DFT results

Within rSCAN, Sn2GePb (P3m1) (remark: doubtful: it includes the strain energy of another functional's geometry) is found to have an energy of formation of 0.14 eV/atom.
Within Tersoff (force field), SiGe7 (Cm) (-1% biaxial strain in the (010) plane) is found to have a volume of 21.9 Å³/atom.
Within PBEsol, CuNi (No. 187) (at 7.5 GPa) is found to have a mean Fermi velocity of 3.437 10⁵ m/s.
When SiC (P3m1) is measured, the volume is 10.34 Å³/atom (diffraction). 19H-SiC was studied in MACE-MPA-0 (machine-learned potential), where its volume equals 10.6 Å³/atom.
SbGaS2Te (No. 44) (at 3 GPa) was studied in r2SCAN, where its lattice constant a equals 6.967 Å, its lattice constant b equals 8.892 Å, its lattice constant c equals 8.850 Å, its density equals 4.643 g/cm³, its mean distance to the nearest neighbour equals 2.433 Å and its shortest distance from Sb to its first shell of neighbours equals 2.507 Å.
Within LDA+U, BaCuTiO4 (No. 107) is found to have a density of states within about 0.2 eV of the Fermi level of 0.091 states/eV per atom.
HfTi3O8 (P2) was studied in PET-OMAD-S (machine-learned potential), where its volume equals 10.6 Å³/atom.
Cd4Fe4CO (No. 47) was studied in PBEsol, where its net moment equals 1.05 μB/atom.
SnSi5C6 (No. 8) was studied in revPBE (remark: doubtful: it includes the strain energy of another functional's geometry), where its energy of formation equals -0.04 eV/atom.
As measured, unstrained ZrO2 (tetragonal, P42/nmc) has a highest zone-centre phonon of 648 cm⁻¹ (powder, Raman spectroscopy). ZrO2 (P42/nmc) (+0.5% uniaxial strain along [110]) was studied in PET-OMat-S (machine-learned potential) (remark: without LO-TO splitting), where its top optical phonon equals 617 cm-1.
Within PBE, NaCoO2 (No. 59) (-1% uniaxial strain along [001]) is found to have a longest distance from Co to its first shell of neighbours of 1.894 Å and a mean transverse strain of 0.297 %.
InGaAl4N6 (No. 8) (+1.6% biaxial strain in the (100) plane) was studied in r2SCAN+rVV10 (remark: doubtful), where its hole mass (harmonic mean over directions) equals 0.962 m_e.